According to MACE-MPA-0 (machine-learned potential), chalcopyrite MgSiP2 in I-42d, No. 122 (uniaxially strained by -1.6% along [001]) has a volume of 21.1 Å^3/atom. As measured, unstrained MgSiP2 (I-42d) has a volume of 20.65 Å³/atom (diffraction). At the PBE level, C15 NbCr2 in Fd-3m (+3% biaxial strain in the (001) plane) shows a volume of 14.2 Å^3/atom. As measured, unstrained NbCr2 (Fd-3m) has a volume of 14.13 Å³/atom (diffraction). At the MACE-MPA-0 (machine-learned potential) level, příbramite (CuSbSe2) in Pnma, No. 62 (biaxial ε∥ = +3%, (001) plane) shows a volume of 25.1 Å^3/atom. According to rev-vdW-DF2, trigonal PbReS2Se2 in P3m1, No. 156 (at 1.5 gigapascals) has a volume of 21.7 Å^3/atom. According to PET-OMat-S (machine-learned potential), orthorhombic Pb4SSe2Te in Pmm2, No. 25 (at 3 gigapascals) has a volume of 29.0 Å^3/atom. According to GFN1-xTB (tight binding), monoclinic Si11C in Pm, No. 6 (biaxial ε∥ = -0.5%, (001) plane) has a volume of 19.8 Å^3/atom. At the rVV10 level, monoclinic AgSbCl4 in C2/m, No. 12 (biaxial ε∥ = +3%, (100) plane) shows a volume of 27.7 Å^3/atom. According to r2SCAN, rhombohedral PbSnSSe in R3m, No. 160 (at 1 gigapascals) has a volume of 26.3 Å^3/atom. According to rigid-ion Morse (force field), rhombohedral ordered Mg0.25Zn0.75O in R3m, No. 160 (uniaxially strained by -1% along [1-100]) has a volume of 11.7 Å^3/atom. According to LDA, CsCl-type ZrCu (biaxial ε∥ = +0.75%, (001) plane) has a volume of 16.4 Å^3/atom. According to PBE, MnP-type CoAs has a volume of 13.6 Å^3/atom. In the lab, CoAs (Pnma) shows a volume of 13.52 Å³/atom (diffraction). At the rev-vdW-DF2 level, rhombohedral Ge2InSbTe5 in R3m, No. 160 shows a volume of 30.2 Å^3/atom. At the PBEsol level, orthorhombic ordered Si0.125Ge0.875 in Pmm2, No. 25 shows a volume of 22.6 Å^3/atom. According to SevenNet-l3i5 (machine-learned potential), defect chalcopyrite ZnGa2S4 has a volume of 21.6 Å^3/atom. According to MACE-MPA-0 (machine-learned potential), monoclinic TiNbGe2Si2 in C2, No. 5 has a volume of 15.3 Å^3/atom. According to r2SCAN, rhombohedral Pb2Cd2SnTe5 in R3m, No. 160 has a volume of 31.5 Å^3/atom. According to PET-OMat-S (machine-learned potential), GaAlSb2 in P3m1 (-4.5% biaxial strain in the (11-20) plane) has a volume of 28.5 Å^3/atom. According to r2SCAN, tetragonal SiS2 in I-42d (+0.8% biaxial strain in the (001) plane) has a volume of 22.5 Å^3/atom. In experiments on unstrained SiS2 (I-42d), the volume is 21.34 Å³/atom (diffraction). At the PBEsol level, tetragonal KLaSn2O6 in P4/mmm, No. 123 (biaxial ε∥ = +1%, (001) plane) shows a volume of 13.6 Å^3/atom. At the PET-OMat-S+D3(BJ) (machine-learned potential) level, rhombohedral ordered In0.4Ga0.6As in R3m, No. 160 shows a volume of 25.2 Å^3/atom. According to PBE, α-CdSO4 in Pmn21, No. 31 (uniaxially strained by -1.5% along [001]) has a volume of 12.9 Å^3/atom. Experiment gives unstrained CdSO4 (Pmn21) a volume of 12.12 Å³/atom (diffraction). According to PET-MAD-S 1.6 (machine-learned potential), Li3VO4 in Pmn21 has a volume of 10.5 Å^3/atom. Experiment gives Li3VO4 (Pmn21) a volume of 10.65 Å³/atom (diffraction). At the PBE level, beta-Ge3N4 shows a volume of 12.7 Å^3/atom. At the PET-OMat-S (machine-learned potential) level, triclinic Ge2BiSbTe5 in P1, No. 1 shows a volume of 33.5 Å^3/atom. According to PET-OMat-S+D3(BJ) (machine-learned potential), tetragonal NbAs in I41md, No. 109 (uniaxially strained by +3% along [100]) has a volume of 17.4 Å^3/atom. Experimentally, unstrained NbAs (I41md) has a volume of 17.39 Å³/atom (diffraction). At the r2SCAN level, Y3Sc2Ga3N8 in Cm shows a volume of 12.8 Å^3/atom. At the LDA level, orthorhombic CaHfCo5Ni5 in Cmm2, No. 35 shows a volume of 12.2 Å^3/atom. According to PBEsol, cubic MnRuNiGe in F-43m, No. 216 has a volume of 12.6 Å^3/atom. According to PBE, cubic PtFe in Pm-3m, No. 221 (remark: not the ground state) has a volume of 14.4 Å^3/atom. Experimentally, PtFe (P4/mmm) has a volume of 13.70 Å³/atom (diffraction). According to PET-MAD-S 1.6 (machine-learned potential), tetragonal Cu15Al4 in P4/mmm, No. 123 (biaxial ε∥ = -3%, (001) plane) has a volume of 12.1 Å^3/atom. At the r2SCAN level, Al3P2As in I-4m2 shows a volume of 21.2 Å^3/atom. At the LDA level, trigonal ZrV5CN5 in P3m1, No. 156 shows a volume of 8.9 Å^3/atom.